1. Ba16Hf7MoO32 (P4/mmm): PBE0 E_f -3.16 eV atom⁻¹
2. C2 Mo1 W1 (P-6m2), (20-21)-oriented surface: DFT (r2SCAN) surface energy γ 3.74 J/m²
3. K1 P2 S6 Sb1 (P2_1): r2SCAN+rVV10 volume 24.4 Å^3/atom [lab value: volume = 24.63 Å³/atom (293 K, diffraction)]
4. B4 Co3 Fe1 (Pm), (012)-oriented surface: RPBE RPBE-calculated hydrogen adsorption energy ΔE_H* -0.281 eV, *CO adsorption energy ΔE from RPBE -1.41 eV, E_ads(H) − E_ads(CO) (RPBE) 1.13 eV
5. In1 Y2 (P6_3/mmc): DFT (r2SCAN) energy cost of the most favourable interchange of two atoms of different species 2.05 eV
6. Ga2 Mg1 Ti1 (P4/mmm), (111)-oriented surface: DFT (r2SCAN) work function 4.22 eV
7. BaRu3Sn6 (Cmcm): DFT (r2SCAN) bulk modulus 73 GPa
8. Ge2 Zr3 (P4/mbm): DFT (PBEsol) shear modulus μ 87 GPa, modulus of elasticity 215 GPa
9. Co1 Nd1 Si2 (Cmcm), (061)-oriented surface, non-spin-polarized: DFT (r2SCAN) surface energy γ 1.56 J/m²
10. K1 Na1 Nd1 O5 Ta1 (P4/nmm): hybrid DFT (HSE06) (remark: 4f levels left out) calculated E_g (direct) 4.99 eV, calculated energy gap including spin-orbit interaction 4.99 eV
11. Hf3Si2 (P4/mbm): DFT (r2SCAN) shear modulus μ 105 GPa, modulus of elasticity 256 GPa
12. Ag8 Al7 Sn1 Te16 (I-4): HSEsol calculated E_gap 0.00 eV
13. B1 LaAs, (100)-oriented surface: DFT (r2SCAN) (remark: on (100), N next to La, H to As and La) DFT-r2SCAN reaction barrier for NH3 dissociation from the adsorbed molecular precursor 1.35 eV, r²SCAN barrier height E_b for dissociative chemisorption of gaseous NH3 0.63 eV, r2SCAN dissociative adsorption energy of NH3 (adjacent fragments) 0.61 eV, r2SCAN TS energy for NH3 dissociation relative to the gas-phase molecule and clean surface 0.634 eV
14. Ca1 N1 Sr1 (R3m), neutral vacancy on the nitrogen sublattice: DFT (r2SCAN) total magnetic moment change ΔM upon vacancy formation 0.00 μB
15. As1 S1 Si1 (P-1): r2SCANh calculated E_g (direct) 2.66 eV, calculated energy gap including spin-orbit interaction 2.00 eV, calculated density 3.03 g/cm³
16. ZrCuAu (I4mm): DFT (r2SCAN) calculated density 11.38 g/cm³, energy above the convex hull of competing phases 60 meV per atom, cohesion energy 4.70 eV atom⁻¹, electronic density of states at the Fermi level N(E_F) 0.32 per eV per atom
17. tetragonal NiRh2O4: DFT (r2SCAN) magnetic moment per atom 0.00 μ_B/atom
18. Li18 O36 Pd1 Ta17 (P3m1): DFT (r2SCAN) largest local moment 0.08 μB
19. BaV8O21 (P-1): hybrid DFT (HSE06) calculated density 3.66 g/cm³, energy above the convex hull of competing phases 24 meV per atom
20. F8 Ge3 (P2_1/c): DFT (r2SCAN) r2SCAN electronic dielectric constant 2.75
21. Tb3Cu20Sb11 (F-43m): DFT (r2SCAN) (remark: 4f moments left out) magnetic moment per atom 0.00 μ_B/atom
22. wolframite-type ScTaO4: DD-RSH-CAM with spin-orbit coupling calculated bandgap difference (lowest direct − fundamental, DD-RSH-CAM) 0.00 eV
23. As1 Au3 N20 O56 (P-1): HSE06+D3 calculated energy gap including spin-orbit interaction 3.39 eV, calculated density 2.89 g/cm³, energy above the convex hull of competing phases 28 meV per atom
24. YInO3 (Ibca): hybrid DFT (HSE06) volume 14.0 Å^3/atom [lab value: YInO3 (P63cm): volume = 13.86 Å³/atom (diffraction)]
25. Bi2 Br9 Cs3 (P-3m1): r2SCAN+rVV10 volume 37.8 Å^3/atom [lab value: volume = 38.79 Å³/atom (diffraction)]
26. B2 Lu1 Ru3 (P6/mmm), (11-21)-oriented surface: DFT (r2SCAN) surface energy γ 2.32 J/m²
27. Y2SnSe (Cmcm): hybrid DFT (HSE06) calculated E_gap 0.00 eV
28. Na2CdSn (P63/mmc), (0001) surface: r2SCAN+rVV10 work function 1.99 eV
29. Ti1 W7 (P4/mmm): DFT (r2SCAN) volume 15.8 Å^3/atom
30. Cu2 Se2 Sn1 Te2 Zn1 (C2): DFT (r2SCAN) volume 25.8 Å^3/atom
31. Cu1 Na1 S3 Zr1 (Cmcm): hybrid DFT (HSE06) energy cost of the most favourable interchange of two atoms of different species 1.83 eV
32. Cu2 Ge1 Te4 Tl2 (Fmm2), neutral vacancy on the copper sublattice: DFT (r2SCAN) total magnetic moment change ΔM upon vacancy formation 0.00 μB